{"formula": "C₃H₆CrN₂O₆", "sg": "P2₁/m", "case": "under an applied pressure of 2 GPa", "xc": "HSE06", "calculated smallest direct gap [eV]": 2.784}
{"formula": "InAl₃BP₅", "sg": "Cm", "xc": "MACE-MPA-0 (machine-learned potential)", "K0 [GPa]": 87}
{"formula": "NiWO₄", "sg": "P2/c", "xc": "r²SCAN", "conduction-band effective mass [mₑ]": 1.02}
{"formula": "FeBr3", "sg": "R-3", "case": "at 1 GPa", "xc": "HSE06", "calculated bandgap [eV]": 2.36}
{"formula": "SrCF", "sg": "C2/m", "xc": "PBEsol", "θD from elastic constants [K]": 256.6}
{"formula": "SbPSe", "sg": "P4/nmm", "xc": "r2SCAN+D3(BJ)", "enthalpy of formation [eV/atom]": 0.19}
{"formula": "Ru2Co5Ni3", "sg": "P3m1", "xc": "PBEsol", "total magnetic moment per atom [μ_B/atom]": 0.85}
{"formula": "V₂WFe₂", "sg": "R-3m", "xc": "MACE-MPA-0 (machine-learned potential)", "C44 [GPa]": 76.63, "Poisson's ratio (Hill)": 0.324, "isotropic aggregate VP [km s⁻¹]": 5.438, "polycrystalline transverse sound velocity [km s⁻¹]": 2.774, "θD from elastic constants [K]": 393.3}
{"formula": "Sn4TiS4Se6", "sg": "P3m1", "xc": "r²SCAN", "calculated bandgap [eV]": 0.61}
{"formula": "C₂₂H₁₈B₂", "sg": "P2₁/c", "case": "under an applied pressure of 2 GPa", "xc": "r2SCAN0", "calculated smallest direct gap [eV]": 3.639}
{"formula": "C6H15Cl3CuN2O", "sg": "Pna21", "case": "at 1.5 GPa", "xc": "LDA", "remark": "doubtful: the run may have ended in a false, metastable or unconverged electronic or spin state", "highest spin magnetic moment among all atomic sites [Bohr magnetons]": 0.000}
{"formula": "9R Cu", "xc": "r²SCAN", "ρ [g/cm³]": 9.224, "avg. NN distance rNN [Å]": 2.521, "cell length a [Å]": 2.521, "lattice parameter c [Å]": 18.70, "Cu-site bond length averaged over the 12 nearest neighbours [Å]": 2.529, "experiment": "Cu (Fm-3m): density 8.89 g/cm³ (rolled)"}
{"formula": "MgHg₂Zn₃Te₆", "sg": "Pmm2", "case": "under an applied pressure of 1 GPa", "xc": "DSH+SOC", "calculated bandgap [eV]": 1.47}
{"formula": "Co2PdGeSi2", "sg": "P4/mmm", "xc": "optB86b-vdW", "total magnetic moment per atom [μ_B/atom]": 0.18}
{"formula": "Ti₃Co₃Ge₂Si", "sg": "P-62m", "case": "-3% uniaxial deformation along [11-20]", "xc": "PBEsol", "cell length a [Å]": 6.060, "lattice parameter c [Å]": 3.705, "ρ [g/cm³]": 7.089, "avg. NN distance rNN [Å]": 2.407, "minimum first-shell distance around Co [Å]": 2.326, "distance from cobalt to the furthest atom in its first coordination sphere [Å]": 2.931}
{"formula": "Ta₅Nb₅Mn₂", "sg": "Pmm2", "case": "Pmm2 atomic arrangement with 52% mixed pairs", "xc": "optB88-vdW", "remark": "doubtful: it includes the strain energy of another functional's geometry", "enthalpy of formation [eV/atom]": -0.01}
{"formula": "2H-TaS₂", "xc": "rev-vdW-DF2", "enthalpy of formation [eV/atom]": -1.21, "experiment": "formation enthalpy -354 kJ/mol (powder, Kubaschewski's thermochemical tables)"}
{"formula": "CaMgMnGa₂", "sg": "P4/mmm", "xc": "PBEsol", "calculated bandgap [eV]": 0.00}
{"formula": "Mg₂AgAu₃Zn₁₀", "sg": "Cm", "xc": "r²SCAN", "average volume per atom [Å³ per atom]": 16.0}
{"formula": "Co₂Cu₃Al₃", "sg": "Pmmm", "xc": "PBEsol", "total magnetic moment per atom [μ_B/atom]": 0.08}
{"formula": "Pt₃Ni₄Cu", "sg": "I4/mmm", "case": "under an applied pressure of 5 GPa", "xc": "r²SCAN", "density of states within about 0.2 eV of the Fermi energy [states/eV per atom]": 1.102, "spin polarization P close to the Fermi level [%]": -70.28, "highest spin magnetic moment among all atomic sites [Bohr magnetons]": 0.842}
{"formula": "Ga6TeSe2S3", "sg": "P3m1", "case": "+0.5% uniaxial strain along [1-100]", "xc": "HSE06+D3", "calculated smallest direct gap [eV]": 0.831, "energy relative to the unstrained structure [meV/atom]": 0.087, "axial stress under uniaxial loading (tensile positive) [GPa]": 0.472}
{"formula": "Li₂BeSnSe₄", "sg": "I-4", "case": "under an applied pressure of 0.5 GPa", "xc": "GLLB-SC", "remark": "doubtful", "conduction-band effective mass [mₑ]": 0.37}
{"formula": "Ti2Ni3Rh3", "sg": "R-3m", "xc": "rMS-RPBEl", "calculated bandgap [eV]": 0.00}